DFT results

* MoPd2NiGe2 [P-4m2]: MACE-MPA-0 (machine-learned potential) cell volume per atom 15 A^3/atom
* YVCu2Si4 [P4mm]: PET-MAD-S 1.6 (machine-learned potential) cell volume per atom 15 A^3/atom
* spinel magnesium gallium oxide, -3% isotropic strain within the (001) plane: GFN1-xTB (tight binding) cell volume per atom 11 A^3/atom
* Li2AuTl [F-43m]: DFT (PBEsol) cell volume per atom 17 A^3/atom; vs experimental value: volume = 17.56 Å³/atom (diffraction)
* delafossite CuAlO2 [R-3m], +1.2% biaxial strain in the (0001) plane: PET-OMAD-S (machine-learned potential) cell volume per atom 10 A^3/atom; vs experimental value: unstrained CuAlO2 (R-3m): volume = 10.04 Å³/atom (diffraction)
* Na2FBr [Pmmn], -2.4% isotropic strain within the (100) plane: DFT (PBE) cell volume per atom 20 A^3/atom
* Si2GeO6 [C2]: MACE-MPA-0 (machine-learned potential) cell volume per atom 14 A^3/atom
* Al3P2As [P3m1], +2.25% isotropic strain within the (10-10) plane: DFT (PBEsol) cell volume per atom 22 A^3/atom